Simulation summary

Compound; Space group; Case; Theory; Remark; Result; experiment
trigonal PdNiAgIn₂; P3m1, No. 156; -; PBEsol; without LO-TO splitting; ω_max(Γ) 228 cm^-1; -
hexagonal TaB₂; P6₃/mmc, No. 194; -; PET-OMat-S (machine-learned potential); -; cell volume per atom 9.8 Å3/atom; TaB2 (P6/mmm): volume 8.98 Å³/atom (diffraction)
In3BN3P; P3m1; +2% biaxial strain in the (11-20) plane; HSE06; -; "elastic strain energy 9.717 meV/atom; average in-plane stress (tensile positive) 5.433 GPa"; -
Ti₂ZnN MAX phase; -; -2.4% uniaxial strain parallel to [11̄00]; HSE06; -; calculated Eg 0.00 eV; -
orthorhombic Pb₄SeS₂Te; Pmmm, No. 47; -; r2SCAN; without LO-TO splitting; ω_max(Γ) 198 cm^-1; -
MgZn3O4; R-3m; -; rigid-ion Morse (force field); -; cell volume per atom 9.2 Å3/atom; -
tetragonal SrTiSb; I4/mmm, No. 139; -; LDA; doubtful: it includes the strain energy of another functional's geometry; enthalpy of formation -0.59 eV atom⁻¹; -
monoclinic Ba₂ZnO₂Cl₂; C2/m, No. 12; -; r2SCAN; -; electron effective mass 0.47 mₑ; -